K₂PdC₂ (space group P3̄m1) / r²SCAN (remark: without LO-TO splitting) / top optical phonon 1868 cm-1; vs experiment: highest zone-centre phonon = 1850 cm⁻¹ (powder, Raman)
BaTbMn₂O₅ (space group P4/mmm) / r²SCAN / energy of formation -2.8 eV/atom
spinel tritin tetranitride / HSE / theoretical band gap 1.6 eV; vs experiment: band gap = 1.55 eV (γ, spinel)
GeSb4Te4 (space group P-3m1) / r2SCAN+rVV10 / volume 31 Å³/atom